Simulation summary

[SevenNet-l3i5 (machine-learned potential)] rhombohedral Co3PtSi4 [R3, no. 146]: bulk modulus B_0 = 228 GPa
[PET-MAD-S 1.6 (machine-learned potential)] Hg4Se3Te [Cm]: bulk modulus B_0 = 43 GPa
[PET-OMAD-S+D3(BJ) (machine-learned potential)] monoclinic Cu2Ga2S3Se [C2, no. 5]: bulk modulus B_0 = 86 GPa
[PBEsol] Nb2SnC MAX phase [P63/mmc]: bulk modulus B_0 = 177 GPa; vs measured: bulk modulus 180 GPa (MAX phase)
[MACE-MPA-0 (machine-learned potential)] YSc2In2N5 [R-3m]: bulk modulus B_0 = 158 GPa
[rev-vdW-DF2] Sc3GaC [Pm-3m]: bulk modulus B_0 = 104 GPa
[PET-MAD-S 1.6 (machine-learned potential)] cubic CPbSc3 [Pm-3m, no. 221]: bulk modulus B_0 = 91 GPa
[PBE] orthorhombic H4Li3Na [Pmmm, no. 47]: bulk modulus B_0 = 32 GPa
[PET-OMat-S (machine-learned potential)] rhombohedral Co3GeS2Sn [R-3m, no. 166]: bulk modulus B_0 = 102 GPa
[GFN1-xTB (tight binding)] 2H-WSe2 [P63/mmc]: bulk modulus B_0 = 55 GPa; vs measured: bulk modulus 72 GPa
[LDA] cubic PdSbSc [F-43m, no. 216], keeping the ScNiSb lattice: bulk modulus B_0 = 210 GPa
[r2SCAN] hexagonal diamond Si [P63/mmc, no. 194]: bulk modulus B_0 = 97 GPa; vs measured: Si (Fd-3m): bulk modulus 97.9 GPa (diamond anvil XRD)
[r2SCAN] hexagonal NZr [P63/mmc, no. 194]: bulk modulus B_0 = 259 GPa; vs measured: NZr (Fm-3m): bulk modulus 216 GPa (single crystal, from measured single-crystal elastic constants)
[PW91] Au [Fm-3m]: bulk modulus B_0 = 144 GPa; vs measured: bulk modulus 173.2 GPa (298 K, isothermal)
[SevenNet-0 (machine-learned potential)] rhombohedral AsErLaP [R3m, no. 160]: bulk modulus B_0 = 74 GPa
[PBEsol] cristobalite-type BO4P [I-4, no. 82]: bulk modulus B_0 = 56 GPa; vs measured: bulk modulus 56 GPa (powder, high-pressure X-ray diffraction)
[SevenNet-l3i5+D3(BJ) (machine-learned potential)] rhombohedral LaO6Pb2Ta [R-3, no. 148]: bulk modulus B_0 = 101 GPa
[MACE-MPA-0+D3(BJ) (machine-learned potential)] hexagonal B6N5P [P-6m2, no. 187]: bulk modulus B_0 = 156 GPa
[MACE-MPA-0 (machine-learned potential)] hexagonal Al3N8Sc5 [P-6m2, no. 187]: bulk modulus B_0 = 170 GPa
[SevenNet-l3i5 (machine-learned potential)] rhombohedral BF2Mg2O3Rb [R32, no. 155]: bulk modulus B_0 = 26 GPa
[PBEsol] TiN [Fm-3m], at 9 GPa: bulk modulus B_0 = 340 GPa; vs measured: TiN (Fm-3m) at ambient pressure: bulk modulus 277 GPa
[PET-OMAD-S (machine-learned potential)] tetragonal NNb [I41md, no. 109]: bulk modulus B_0 = 294 GPa; vs measured: NNb (hexagonal epsilon-NNb, P63/mmc): bulk modulus 360 GPa (powder, synchrotron XRD in diamond-anvil cell)
[EAM (force field)] tetragonal Co3FeNi3Pd [P-4m2, no. 115]: bulk modulus B_0 = 161 GPa
[PBEsol] tetragonal C3Si [P-4m2, no. 115]: bulk modulus B_0 = 289 GPa
[PBE] hexagonal PtSb [P63/mmc, no. 194], keeping the PtBi lattice: bulk modulus B_0 = 73 GPa
[PET-MAD-S 1.6 (machine-learned potential)] tetragonal Cs2GeI6Sn [P4/mmm, no. 123]: bulk modulus B_0 = 17 GPa
[MACE-MPA-0+D3(BJ) (machine-learned potential)] monoclinic Al3As3Ga2Sb2 [Cm, no. 8]: bulk modulus B_0 = 68 GPa
[WC] cubic NSc [Fm-3m, no. 225], keeping the InN lattice: bulk modulus B_0 = 126 GPa; vs measured: NSc (Fm-3m): bulk modulus 221 GPa (powder, synchrotron XRD in a diamond anvil cell to 53.9 GPa)
[PBEsol] hexagonal AlP [P63mc, no. 186], keeping the AlAs lattice: bulk modulus B_0 = 52 GPa; vs measured: unstrained AlP (F-43m): bulk modulus 95 GPa
[LDA] cubic FeMn [Pm-3m, no. 221]: bulk modulus B_0 = 289 GPa
[PET-MAD-S 1.6 (machine-learned potential)] monoclinic Ge4S5Se2Te [Cm, no. 8]: bulk modulus B_0 = 52 GPa
[MACE-MPA-0 (machine-learned potential)] CsCl-type AlRh: bulk modulus B_0 = 204 GPa